DFT results

Task: estimate the mBEEF result for La3NbO7 [No. 63] (+2.4% [010] uniaxial strain).
Answer: calculated direct band gap 3.614 eV

Task: estimate the HSE06@PBE result for LaYAl2O6 [No. 44] (6 GPa).
Answer: calculated direct band gap 5.987 eV

Task: estimate the DFT (PBEsol) result for Cs2KRbMg2Cd2Sb4 [Fmm2] (+1.2% uniaxial strain along [100]) (remark: doubtful: the gap is so narrow that the bands may be inverted).
Answer: hole effective mass (harmonic mean over directions) 0.366 m0

Q: What does r2SCAN meta-GGA give for CaK2I4 [No. 12] (remark: doubtful)?
A: The hole effective mass (harmonic mean over directions) is 1.082 m0.

Task: estimate the SevenNet-0 (machine-learned potential) result for Ni7Ir [P4/mmm] (remark: doubtful: the cell is unstable against strain in DFT).
Answer: single-crystal elastic constant C11 389.2 GPa, single-crystal elastic constant C12 76.05 GPa, single-crystal elastic constant C13 204.2 GPa, single-crystal elastic constant C33 284.9 GPa and single-crystal elastic constant C44 112.5 GPa

Task: estimate the r2SCAN meta-GGA result for nickel monosilicide [No. 59].
Answer: lattice parameter a 2.969 Å, cell parameter along the b axis 3.265 Å, length of lattice vector c 4.668 Å, density 6.367 g/cm3, mean nearest-neighbour distance 2.333 Å and minimum distance from Si to its nearest neighbors 2.333 Å
Experimentally, it has a = 3.027 Å (powder XRD, on the paper's own axes). Experimentally, NiSi (B31 (MnP type), Pnma) has a density of 5.86 g/cm³.

Q: What does PET-OMat-S (machine-learned potential) give for FeRh3Ni3 [I4mm]?
A: The lowest optical phonon frequency at Γ (imaginary shown as negative) is 81.07 cm⁻¹.

Q: What does r2SCAN meta-GGA give for Cs3RbNa2BiAs [P3m1]?
A: The E_form is -0.47 eV atom⁻¹.

Task: estimate the SCAN+rVV10 result for RhPdAs [No. 129].
Answer: E_form -0.55 eV atom⁻¹

Task: estimate the HSE06 hybrid DFT result for CaTiGe2O7 [No. 5].
Answer: lattice parameter a 6.865 Å, cell parameter along the b axis 8.464 Å, length of lattice vector c 4.777 Å, density 4.204 g/cm3, mean nearest-neighbour distance 1.802 Å and conventional unit-cell parameter β 100.7 °

Q: What does r2SCAN meta-GGA give for Ru7Pt [No. 187]?
A: The density is 13.59 g/cm3, the mean nearest-neighbour distance is 2.633 Å, the lattice parameter a is 2.716 Å, the length of lattice vector c is 17.26 Å and the mean distance d_avg of the 12 nearest atoms from the Pt site is 2.744 Å.

Task: estimate the vdW-DF-C09 result for CaHgGe [P63/mmc].
Answer: electronic density of states near the Fermi level (within about 0.2 eV) 0.126 states/eV per atom

Q: What does r2SCAN+D3(BJ) give for ordered In0.875Ga0.125Se0.5S0.5 [No. 156]?
A: The electron effective mass m* is 0.18 m0.

Task: estimate the DFT (PBEsol) result for ordered W0.75Mo0.25Se0.5Te1.5 [No. 156] (remark: doubtful: it includes the strain energy of another functional's geometry).
Answer: E_form -0.20 eV atom⁻¹

Q: What does rSCAN give for La2PdCu [P4/mmm]?
A: The electronic density of states near the Fermi level (within about 0.2 eV) is 0.862 states/eV per atom and the ⟨vF⟩ is 4.463 10⁵ m/s.

Q: What does PET-OMat-S (machine-learned potential) give for RuNiAl2 [No. 123]?
A: The Hill shear modulus is 109.2 GPa, the VRH Young's modulus is 272.6 GPa, the single-crystal elastic constant C11 is 324.1 GPa, the single-crystal elastic constant C12 is 89.09 GPa, the single-crystal elastic constant C13 is 125.6 GPa and the single-crystal elastic constant C33 is 293.6 GPa.

Task: estimate the DFT-LDA result for WTiMo2Te8 [No. 44] (+2.4% [010] uniaxial strain).
Answer: electronic density of states near the Fermi level (within about 0.4 eV) 0.496 states/eV per atom

Q: What does r2SCAN-L give for PdAu5In2 [No. 25] (remark: doubtful: it includes the strain energy of another functional's geometry)?
A: The E_form is -0.19 eV atom⁻¹.

Q: What does DFT (PBEsol) give for CeY3Rh4P4 [C2] (+1% biaxial strain in the (001) plane)?
A: The atomic volume is 18.3 Å3/atom.

Task: estimate the DFT (PBEsol) result for ordered In0.375Al0.625As0.375Sb0.625 [No. 160].
Answer: K0 53 GPa

Task: estimate the DFT (PBEsol) result for ordered Sc0.6In0.2Al0.2N [No. 160] (biaxially strained by +0.75% in the (10-10) plane).
Answer: hole effective mass (harmonic mean over directions) 0.624 m0, E(ε) − E(0) 1.557 meV/atom and average in-plane normal stress (+ tensile, − compressive) 3.224 GPa

Q: What does DFT (PBEsol) give for BaBi2ZrO6 [No. 146]?
A: The atomic volume is 16.1 Å3/atom.

Task: estimate the DFT (PBEsol) result for Li3UO4 [No. 13].
Answer: net magnetic moment μ 0.12 μB per atom

Q: What does BLYP give for Rb3FeH6 [No. 225]?
A: The net magnetic moment μ is 0.10 μB per atom.